DFT results

When the (100) InPt₂Np₂ surface [P4/mbm] (thickness t = 7.6 Å) is calculated with r2SCAN meta-GGA (remark: not the ground state), the work function is 3.15 eV.
We ran r2SCAN meta-GGA on the (112̄0) Y₂CaTe₃ surface [P3̄m1] (thickness t = 6.5 Å) and found that its work function is 2.80 eV.
Experimentally, CeC2 (I4/mmm) has a work function of 2.49 eV. When the (110) tetragonal CeC₂ surface (thickness t = 15.7 Å) is calculated with DFT-LDA, the work function is 2.98 eV.
When the (001) surface of MgYSc [P4/nmm] (13.8 Å film) is calculated with WC, the work function is 2.07 eV.
When the (010) surface of K2N2F [C2/m] (5.7 Å film) is calculated with BLYP, the work function is 0.87 eV.
When a (101) thin film of Sr₆Sb₃O₂ (thickness: approx. 15 Å, indexing: ordered cell) is calculated with DFT (PBEsol), the work function is 3.05 eV.
We ran HSE06 hybrid DFT on the (010) Ga₅Co₆Fe surface [Cmmm] (thickness t = 18.1 Å) (remark: doubtful: the cells may be in different spin or electronic states, so their differences needn't come from the stated change) and found that its work function is 4.35 eV.
When the (100) Ba₃Ge₄ surface [Immm] (thickness t = 4.2 Å) is calculated with DFT (PBEsol), the work function is 2.88 eV.
When the (100) AlCuAg surface [I4mm] (thickness t = 7.8 Å) is calculated with DFT (PBEsol), the work function is 4.18 eV.
We ran HSE06 hybrid DFT on the (10-10) surface of Ba3FeSb2O6 [P-3m1] (10.0 Å film) (remark: not the ground state; doubtful: the cells may be in different spin or electronic states, so their differences needn't come from the stated change) and found that its work function is 3.12 eV.
When VSe2 (P-3m1) is measured, the work function is 5 eV (film, 1 layer, 300 K, synchrotron photoemission). We ran rVV10 on a sheet of VSe2 [R3m] (3 layers) and found that its work function is 5.44 eV.
When a (100) thin film of AuNiPdTi (ca. 8 Å thick, outermost gold exchanged for cadmium) is calculated with HSE06 hybrid DFT, the work function is 4.23 eV.